Simulation summary

| formula | symmetry | system | functional | remark | result | observed |
|---|---|---|---|---|---|---|
| K₃AsO₄ | I-43m, #217 | - | DFT-HSE06 | - | volume 18.0 Å3/atom | K3AsO4 (Cccm): volume 15.93 Å³/atom (diffraction) |
| GdCs₅O₃Te | Cm, #8 | - | DFT-PBE | - | maximum local magnetic moment 6.71 μ_B; μ0M 0.21 T; energy of the lowest non-ferromagnetic order relative to the ferromagnetic state 0.0 meV per magnetic atom | - |
| CNTSe | C2, #5 | - | r2SCAN+rVV10 | - | calculated electronic band gap 0.00 eV | Cu2NiSnSe4 (I-4): band gap 1.1 eV (powder, diffuse reflectance) |
| Ni₂SeBr₂ | P6₃/mmc, #194 | - | r2SCAN+rVV10 | - | ρ_calc 5.83 g/cm^3; decomposition energy (negative if stable) 0 meV per atom; cohesive energy per atom 3.65 eV per atom | - |
| Lu₂RbCsO₄ | Pnma, #62 | - | r2SCAN+U ΔSCF, scaled to measurement | - | position of the lowest-energy 4f-5d absorption band of Eu(II) 2.64 eV; Eem(Eu²⁺, 5d→4f) 1.76 eV | - |
| TiThO₄ | I4₁/amd, #141 | gap: HSE06, wavelength: 589, thickness: 500 | r2SCAN with independent particles and HSE06's gap, where absorption reaches 1 per μm | by direct transitions alone, 0.36 eV above the indirect gap | photon energy at α = 1 × 10⁴ cm⁻¹ 5.87 eV | - |
| WVZr | Cmcm, #63 | - | DFT-PBE | - | B0 177 GPa | - |
| TaHg₂Br₆ | P-1, #2 | - | r2SCAN+rVV10 | - | E_f -0.80 eV per atom | - |
| TaNiBa₂O₆ | Fm-3m, #225 | - | r2SCAN+U | the magnetic order is undecided | maximum local magnetic moment 1.41 μ_B; μ0M 0.09 T; abs((N_↑ − N_↓)/(N_↑ + N_↓)) at EF 100 %; energy of the lowest non-ferromagnetic order relative to the ferromagnetic state 3 meV per magnetic atom | - |
| CoLi₂S₂ | F-43m, #216 | - | DFT-r2SCAN | - | ρ_calc 2.70 g/cm^3; cohesive energy per atom 3.82 eV per atom | - |
| Au₂GdGe₂ | I4/mmm, #139 | - | DFT-r2SCAN | - | net magnetic moment μ 0.00 μB/atom | - |
| Ba2LaAl2NbO9 | P-3m1 | compare: mixture | DFT-PBEsol | - | V0 (PBEsol) 11.95 Å3/atom; formation energy calculated with the PBEsol functional -3.129 eV per atom | - |